Task: estimate the r²SCAN+U with 6 eV on W result for the (100) surface of Ba2CrWO6 [I4/mmm] (on: cation, u: W 6) (remark: with the H2O split).
Answer: adsorption energy of H2O on a metal or metalloid ion -2.27 eV

Task: estimate the the study of a defect (r²SCAN, along one configuration coordinate) result for a platinum-on-yttrium substitution (PtY) in orthorhombic yttrium fluoride [#62].
Answer: width of the defect's emission band at half its height, at 300 K 0.97 eV and defect's Huang-Rhys factor 39.5

Q: What does r²SCAN give for SnAl9Mn3 [#194]?
A: The energy of formation is -0.07 eV/atom.

Q: What does r²SCAN give for ZnRh2Y2(1 0 1) surface [#71]?
A: The work function is 3.06 eV.

Q: What does r²SCAN give for Magnéli phase W10O29?
A: The energy of formation is -2.31 eV/atom.
In the lab, it shows a formation enthalpy of -16200 kJ/mol for W20O58 (monoclinic).

Q: What does HSE06 give for monazite-type yttrium phosphate?
A: The calculated least direct gap is 7.63 eV.
Experimentally, YPO4 (I41/amd) has an optical gap of 8.55 eV (powder, 7 K, exciton peak in VUV luminescence excitation spectrum).

Task: estimate the r²SCAN+U result for V7P6O24 [#2].
Answer: density 3.72 g/cm³ and energy above competing phases 11 meV/atom

Q: What does r²SCAN+rVV10 give for TaZr5Si4(2 1 0) surface [#83]?
A: The work function is 3.86 eV.

Q: What does HSE06, as a correction to r²SCAN+rVV10 give for the (310) surface of AgZnInTe3 [C2221]?
A: The ionisation energy by HSE06 at the most stable face is 5.48 eV and the electron affinity by HSE06 is 4.08 eV.

Task: estimate the r²SCAN result for Pt4LaB(0001) surface [#191].
Answer: surface energy 1.52 J/m2

Task: estimate the HSE06 result for NaInW2O8 (sodium indium tungstate) [#13].
Answer: calculated least direct gap 4.82 eV

Task: estimate the r²SCAN result for SmGaTe2 [R-3m].
Answer: density 6.10 g/cm³ and energy above competing phases 96 meV/atom